Computed values

| Formula | Space group | System | Functional | Remark | Result | experimental value |
|---|---|---|---|---|---|---|
| CaC2-III | C2/m | - | r²SCAN | without LO-TO splitting | ω_max(Γ) 1931 cm-1 | CaC2 (I4/mmm): highest zone-centre phonon 1858 cm⁻¹ (Raman) |
| Cu3CrAs2 | No. 115 | - | r²SCAN+SOC | - | density of electronic states g(E) within roughly 0.2 eV on either side of the Fermi level 0.460 states/eV per atom; highest spin moment of any atom 2.856 Bohr magnetons; maximum magnitude of the site-projected orbital moment 0.028 Bohr magnetons | - |
| In3Rh2 | No. 164 | - | PET-OMat-S (machine-learned potential) | - | V/N 20 Å^3/atom | - |
| AlCuZr2 | No. 139 | - | PBEsol | - | density of electronic states g(E) within roughly 0.2 eV on either side of the Fermi level 0.775 states/eV per atom; ⟨vF⟩ 3.986 10⁵ m/s; polycrystalline shear modulus in the Voigt-Reuss-Hill approximation 39.31 GPa; isotropic Young's modulus in the Voigt–Reuss–Hill (VRH) scheme 105.9 GPa; elastic stiffness c11 158.6 GPa; elastic stiffness c12 69.18 GPa | - |
| BaSrGa4O8 | P-31m | - | r²SCAN | - | V/N 15 Å^3/atom | - |
| TaLuO4 | No. 36 | - | PBEsol | - | V/N 13 Å^3/atom | TaLuO4 (P2/c): volume 11.92 Å³/atom (diffraction) |
| ScSi | No. 62 | - | PBEsol | - | resistivity ρ at 300 K 19 μΩ·cm | ScSi (Cmcm): resistivity 30 μΩ cm (293 K) |
| In2AlNAs2 | P3m1 | - | MS0 | - | formation energy -0.2 eV atom⁻¹ | - |
| PdNb5 | No. 65 | -2% biaxial strain in the (010) plane | r²SCAN | - | density of electronic states g(E) within roughly 0.2 eV on either side of the Fermi level 0.844 states/eV per atom; energy difference ΔE with respect to the unstrained lattice 11.73 meV per atom; half-trace of the in-plane stress tensor (compression negative) -5.317 GPa | - |
| MgCoRuTa | No. 216 | - | PBEsol | - | density of electronic states g(E) within roughly 0.2 eV on either side of the Fermi level 0.183 states/eV per atom; ⟨vF⟩ 3.779 10⁵ m/s; polycrystalline shear modulus in the Voigt-Reuss-Hill approximation 104.3 GPa; isotropic Young's modulus in the Voigt–Reuss–Hill (VRH) scheme 267.1 GPa; elastic stiffness c11 341.8 GPa; elastic stiffness c12 134.3 GPa | - |
| SnGeO4 | I-4m2 | -1% biaxial strain in the (001) plane | PBEsol | without LO-TO splitting | ω_max(Γ) 805 cm-1 | - |
| CuLuOS | No. 166 | - | PBEsol | - | formation energy -2.1 eV atom⁻¹ | - |
| SnSr2O4 | No. 64 | -3% biaxial strain in the (100) plane, other dimensions held | PBEsol | - | energy difference ΔE with respect to the unstrained lattice 27.21 meV per atom; half-trace of the in-plane stress tensor (compression negative) -10.62 GPa | - |
| CsCl2 | No. 139 | -1% uniaxial strain along [100] | r²SCAN | - | energy difference ΔE with respect to the unstrained lattice 0.137 meV per atom; longitudinal stress in uniaxial tension (+) or compression (−) -0.108 GPa | - |
| AuSn2In | I4/mmm | - | LDA (VWN) | doubtful | ⟨vF⟩ 10.76 10⁵ m/s | - |
| BeMgCd2Te4 | P-42m | - | TASK | - | calculated min. direct gap 2.820 eV | - |
| AuLaO2 | No. 194 | - | PBEsol+U | - | V/N 19 Å^3/atom | - |
| HgZnS2 | Pmn21 | - | r²SCAN | without LO-TO splitting | ω_max(Γ) 319 cm-1 | - |
| InGa3N4 | Amm2 | -1% biaxial strain in the (001) plane | PET-OMAD-S (machine-learned potential) | - | V/N 12 Å^3/atom | - |
| CuBC4N4 | P-43m | -1.2% biaxial strain in the (111) plane | LDA | - | V/N 15 Å^3/atom | - |
| B2 PdMn | No. 221 | -2% biaxial strain in the (110) plane | r²SCAN+rVV10 | not the ground state | density of electronic states g(E) within roughly 0.2 eV on either side of the Fermi level 0.455 states/eV per atom; spin polarisation near the Fermi level -40.42 %; highest spin moment of any atom 4.204 Bohr magnetons | unstrained PdMn (P4/mmm): ordered moment 4.4 μB (for Mn, neutron diffraction) |
| Sr2Cd4AlInSi2 | C2 | at 1.5 GPa | r²SCAN | - | V/N 23 Å^3/atom | - |
| SnGe6C | P3m1 | - | MACE-MPA-0 (machine-learned potential) | without LO-TO splitting | ω_max(Γ) 435 cm-1 | - |
| Cd4MgTe5 | No. 119 | - | PET-OMAD-S (machine-learned potential) | - | polycrystalline shear modulus in the Voigt-Reuss-Hill approximation 12.53 GPa; isotropic Young's modulus in the Voigt–Reuss–Hill (VRH) scheme 33.98 GPa; elastic stiffness c11 60.18 GPa; elastic stiffness c12 23.65 GPa; elastic stiffness c13 34.22 GPa; elastic stiffness c33 48.88 GPa | - |
| TiWNbC3 | No. 38 | - | PBEsol | - | density of electronic states g(E) within roughly 0.2 eV on either side of the Fermi level 0.661 states/eV per atom; polycrystalline shear modulus in the Voigt-Reuss-Hill approximation 101.1 GPa; isotropic Young's modulus in the Voigt–Reuss–Hill (VRH) scheme 271.9 GPa; Drude plasma energy ħω_p averaged over directions 3.720 eV; bulk resistivity × MFP, directional mean 11.20 10⁻¹⁶ Ω m²; Voigt-Reuss-Hill Poisson ratio ν_VRH 0.345 | - |
| PbGe13 | I-4m2 | - | PBEsol | - | density of electronic states g(E) within roughly 0.4 eV on either side of the Fermi level 0.094 states/eV per atom; polycrystalline shear modulus in the Voigt-Reuss-Hill approximation 37.02 GPa; isotropic Young's modulus in the Voigt–Reuss–Hill (VRH) scheme 92.48 GPa; elastic stiffness c11 111.3 GPa; elastic stiffness c12 33.04 GPa; elastic stiffness c13 41.63 GPa | - |
| RaHfO3 | Pm-3m | - | r²SCAN+D3(BJ)-ATM | - | formation energy -3.6 eV atom⁻¹ | - |
| Sn2O3 | No. 148 | -1.2% biaxial strain in the (0001) plane | LDA | doubtful: it relaxed to a cell whose proportions differ from the given one's by over 8% | wavenumber of the lowest-lying optical phonon at the Brillouin zone centre (negative if imaginary) 110.9 cm-1 | - |
| SnSc2S4 | No. 166 | on the lattice of Sc2GeS4 | r²SCAN+D3(BJ) | without LO-TO splitting | ω_max(Γ) 381 cm-1 | - |
| Pb4SnSe2Te3 | No. 160 | - | HSE06 | - | calculated bandgap 0.6 eV | - |
| CuLuO2 | No. 166 | - | MS0 | - | V/N 15 Å^3/atom | - |
| Re2Fe2TiSc | No. 44 | - | HSE06 | doubtful | density of electronic states g(E) within roughly 0.4 eV on either side of the Fermi level 0.376 states/eV per atom; spin polarisation near the Fermi level 15.68 %; highest spin moment of any atom 3.050 Bohr magnetons | - |